Computed values

1. Sn3Ge8Si (space group P3m1): PBEsol atomic volume 25.4 Å³/atom
2. Sc8Si3C3 (space group C2): PBEsol atomic volume 16.6 Å³/atom
3. monoclinic SnCu2S3, -1% uniaxial strain parallel to [001]: HISS atomic volume 20.0 Å³/atom [experiment: unstrained SnCu2S3 (Cc): volume 20.06 Å³/atom (293 K, diffraction)]
4. PtScLi (space group P21/m): HISS+SOC atomic volume 16.9 Å³/atom
5. CaCuPtSi2 (space group I-4m2): PBEsol atomic volume 16.5 Å³/atom
6. ordered PbS0.2Se0.4Te0.4 (space group I4mm): PBEsol atomic volume 30.0 Å³/atom
7. ordered Mg0.75Zn0.25Se (space group R-3m), at 2.5 gigapascals: mBEEF atomic volume 19.3 Å³/atom
8. InN: PBEsol atomic volume 15.5 Å³/atom [experiment: volume 15.39 Å³/atom (diffraction)]
9. In3BN3P (space group P3m1), under biaxial strain of +1% in the (11-20) plane: AM05 atomic volume 14.9 Å³/atom
10. B3As2Sb (space group P-4m2): LDA atomic volume 14.9 Å³/atom
11. Ga2Se2Te (space group I41md), -1% uniaxial strain parallel to [001]: PET-OMat-S (machine-learned potential) atomic volume 30.1 Å³/atom [experiment: unstrained Ga2Se2Te (I41md): volume 28.26 Å³/atom (diffraction)]
12. RhIrCuW (space group I-4m2): PET-OMat-S (machine-learned potential) atomic volume 14.1 Å³/atom